Simulation summary

According to DFT (PBE), GeTiN2 (space group R-3m) has a formation energy per atom of -0.5 eV atom⁻¹.

At the GFN1-xTB (tight binding) level, ZrMoS4 (space group P-6m2) (+0.8% uniaxial strain along [0001]) (remark: doubtful: it relaxed to a cell whose proportions differ from the given one's by over 8%) shows a strain-induced change in total energy of 0.234 meV/atom and a uniaxial stress (tension positive) of 0.542 GPa.

According to DFT (PBE), tetragonal KCuTeN2 (space group P-4m2) (remark: doubtful) has a DOS within ~0.2 eV of EF of 0.408 states/eV per atom.

According to WC, Cd2SeTe (space group F-43m) (remark: doubtful: it includes the strain energy of another functional's geometry) has a relative energy E_rel (reference: R3m ordering) of 1.470 meV/atom.

At the PET-OMat-S (machine-learned potential) level, HfMoC2 (space group R-3m) shows a formation energy per atom of -0.5 eV atom⁻¹.

According to DFT (PBE), 3R-copper indium oxide (-1% uniaxial strain along [0001]) has a mean ε_trans of 0.411 %.

According to DFT (PBEsol), rhombohedral Ga7PAs6 (space group R3) has a hole effective mass (harmonic mean over directions) of 0.091 m₀, a G_Hill of 44.58 GPa, an isotropic Young's modulus in the Voigt–Reuss–Hill (VRH) scheme of 110.7 GPa, a C11 of 138.6 GPa and a C12 of 42.27 GPa.

At the HSEsol level, monoclinic ordered AlP0.5As0.5 (space group Pm) (remark: doubtful: it includes the strain energy of another functional's geometry) shows a relative energy E_rel (reference: Cm ordering) of 2.131 meV/atom.

According to r2SCAN+D3(BJ), alpha-quartz germanium dioxide (remark: doubtful: it includes the strain energy of another functional's geometry) has a formation energy per atom of -1.7 eV atom⁻¹. Experiment gives it a formation enthalpy of -552.3 kJ/mol, or -1.908 eV/atom (hexagonal, 298 K).

At the DFT (PBEsol) level, monoclinic VSn3O8 (vanadium tin oxide) (space group P2) shows a calculated density of 6.495 g/cm³, a mean nearest-neighbor separation of 1.974 Å, a lattice parameter a of 4.668 Å, a lattice parameter b of 5.683 Å, a lattice parameter c of 5.158 Å and a lattice angle β of the conventional cell of 91.07 deg.

According to PET-OMAD-S (machine-learned potential), Cs3Rb2Br2I3 (space group I4/mmm) has a bulk elastic modulus of 10 GPa.

At the optB88-vdW level, orthorhombic ordered W0.75Mo0.25N (space group Pmm2) shows a DOS within ~0.2 eV of EF of 0.521 states/eV per atom.

At the DFT (PBE) level, scheelite-type NaO4I (-1.5% biaxial strain in the (001) plane) shows a lowest optical phonon frequency at Γ (imaginary shown as negative) of 78.84 1/cm, a relative permittivity εr (electronic contribution, averaged over directions) of 3.154 and a static refractive index n(0) averaged over directions of 1.776. In the lab, unstrained NaO4I (H0_4, tetragonal, I41/a) shows a refractive index of 1.705 (at 589 nm, in the basal plane).

At the PET-OMat-S (machine-learned potential) level, hexagonal MgGa2C2 (magnesium gallium carbide) (space group P-6m2) (remark: without LO-TO splitting) shows a highest Γ-point phonon frequency of 768 1/cm.

At the HSE06 hybrid DFT level, cubic HfPtSi (hafnium platinum silicide) (space group F-43m) shows a calculated Eg^dir of 2.778 eV.

According to SCAN, Hf3CN (space group R3m) (remark: doubtful: it includes the strain energy of another functional's geometry) has a formation energy per atom of -1.3 eV atom⁻¹.

At the DFT-LDA level, Li3Cd (space group Fm-3m) (on the lattice of Li3Au) shows a DOS within ~0.2 eV of EF of 0.395 states/eV per atom, a mean Fermi velocity ⟨vF⟩ of 8.192 10⁵ m/s, a G_Hill of 14.62 GPa, an isotropic Young's modulus in the Voigt–Reuss–Hill (VRH) scheme of 39.97 GPa, a C11 of 55.99 GPa and a C12 of 46.77 GPa.

According to DFT (PBEsol), Ba2LiOsO6 (space group Fm-3m) (+0.75% biaxial strain in the (111) plane) (remark: doubtful: the smearing may have much effect on the result) has a magnetic moment per atom of 0.0 μB per atom.

At the DFT (PBE) level, Hf3ZrN2 (space group Amm2) (-3% biaxial strain in the (001) plane) shows a DOS within ~0.2 eV of EF of 0.439 states/eV per atom and a mean in-plane stress σ∥ (positive = tensile) of -14.12 GPa.

According to SevenNet-l3i5 (machine-learned potential), rhombohedral Cu3InAlO6 (copper indium aluminum oxide) (space group R3m) has a C44 of 8.74 GPa, a Voigt-Reuss-Hill Poisson ratio ν_VRH of 0.441, a longitudinal wave speed cL in a polycrystal of 5.612 km/s, a transverse sound velocity vt of the polycrystalline aggregate of 1.823 km/s and an elastic-constant Debye temperature TD of 272.1 K.

According to DFT (PBEsol), tetragonal WRuO4 (tungsten ruthenium oxide) (space group P-421m) (+3% biaxial strain in the (001) plane) has a volume of 11 A^3/atom.

According to DFT (PBE), SiGe (space group Pmm2) (+2.4% biaxial strain in the (001) plane, other dimensions held) (remark: without LO-TO splitting) has a highest Γ-point phonon frequency of 432 1/cm. As measured, Si0.5Ge0.5 (diamond-type random alloy, Fd-3m) has a highest zone-centre phonon of 490 cm⁻¹ (film, 300 K, Raman scattering).

According to DFT (PBEsol), 6H-silicon carbide (started as P63mc (form 2)) has a calculated bandgap of 1.9 eV. Measurements on it find a band gap of 2.86 eV (α (mainly 6H), 298 K).

At the MACE-MPA-0 (machine-learned potential) level, monoclinic Sc4InGaN6 (scandium indium gallium nitride) (space group Pm) shows a formation energy per atom of -1.2 eV atom⁻¹.

At the PBE0 level, trigonal CdSiNSb (space group P3m1) (at 0.5 GPa) shows a calculated Eg^dir of 0.855 eV.

According to DFT-LDA, tetragonal ordered GaP0.2As0.8 (space group I-4) has an effective mass of electrons of 0.05 m₀.

At the EAM (force field) level, cubic cobalt aluminide (CoAl) (space group P213) (+1% uniaxial strain along [001]) shows a volume of 14 A^3/atom.

According to MEAM (force field), Fe5Co2Ni3 (space group P2/m) (remark: without LO-TO splitting) has a highest Γ-point phonon frequency of 353 1/cm.

At the vdW-DF2 level, BaSnO3 (space group Imma) shows a calculated bandgap of 0.2 eV. In experiments on BaSnO3 (cubic perovskite, Pm-3m), the band gap is 2.99 eV (single crystal, 298 K, indirect, melt-grown, undoped, optical absorption).

According to DFT (PBEsol), SiSn (space group Cm) has a volume of 27 A^3/atom.

According to MACE-MPA-0 (machine-learned potential), alpha-zirconium (space group P63/mmc) (+2% biaxial strain in the (10-10) plane) (remark: without LO-TO splitting) has a highest Γ-point phonon frequency of 92 1/cm.

At the DFT (PBEsol) level, K2NiF4-type Ba2ZrO4 shows a bulk elastic modulus of 118 GPa.